Within GGA-PBEsol, Pb₂SnS₃ in Immm is found to have a lattice constant a of 4.132 Å, a lattice constant b of 5.850 Å, a lattice constant c of 12.41 Å, a density of 6.969 g/cm³, a mean distance to the nearest neighbour of 2.900 Å and a shortest distance from Pb to its first shell of neighbours of 2.926 Å. Within GGA-PBEsol, Zr₂HfN₃ in I4/mmm (+0.8% uniaxial strain parallel to [001]) is found to have a lattice constant a of 3.202 Å, a lattice constant c of 13.71 Å, a density of 9.520 g/cm³, a mean distance to the nearest neighbour of 2.244 Å, a shortest distance from Hf to its first shell of neighbours of 2.222 Å and a longest distance from Hf to its first shell of neighbours of 2.264 Å. Within GGA-PBE, VTaO₅ in Pm is found to have a lattice constant a of 3.846 Å, a lattice constant b of 3.687 Å, a lattice constant c of 6.544 Å, a density of 5.694 g/cm³, a mean distance to the nearest neighbour of 1.832 Å and a β of the conventional cell of 101.5 °. Within PBE+D3(BJ), ZrVS4 in P-3m1 (+1% biaxial strain in the (0001) plane) is found to have a lattice constant a of 3.482 Å, a lattice constant c of 11.05 Å, a density of 3.869 g/cm³, a mean distance to the nearest neighbour of 2.468 Å, a shortest distance from Zr to its first shell of neighbours of 2.528 Å and a longest distance from Zr to its first shell of neighbours of 2.528 Å. Ti₂Si₃C₅ in R3m (+2.4% biaxial strain parallel to (0001)) was studied in r²SCAN, where its lattice constant a equals 3.246 Å, its lattice constant c equals 38.92 Å, its density equals 3.367 g/cm³, its mean distance to the nearest neighbour equals 1.933 Å, its shortest distance from C to its first shell of neighbours equals 1.856 Å and its longest distance from C to its first shell of neighbours equals 2.088 Å. CuPt-ordered AlInP₂ in R3m (under 1 GPa pressure) was studied in GGA-PBEsol, where its lattice constant a equals 3.992 Å, its lattice constant c equals 19.58 Å, its density equals 3.756 g/cm³, its mean distance to the nearest neighbour equals 2.398 Å, its shortest distance from In to its first shell of neighbours equals 2.490 Å and its longest distance from In to its first shell of neighbours equals 2.535 Å. alpha-V₂O₅ was studied in r²SCAN, where its lattice constant a equals 3.549 Å, its lattice constant b equals 11.59 Å, its lattice constant c equals 4.273 Å, its density equals 3.437 g/cm³ and its mean distance to the nearest neighbour equals 1.697 Å. In experiments on it, a = 11.493, b = 3.562, c = 4.369 Å (powder X-ray diffraction, on the paper's own axes) and the density is 3.352 g/cm³ (295.75 K, pyknometry). Within GGA-PBE, LiHgB2 in P-6m2 (at 6 GPa) is found to have a lattice constant a of 4.286 Å, a lattice constant c of 3.168 Å, a density of 7.550 g/cm³, a mean distance to the nearest neighbour of 2.029 Å and a mean distance from the Hg site to its 3 nearest neighbours of 2.474 Å.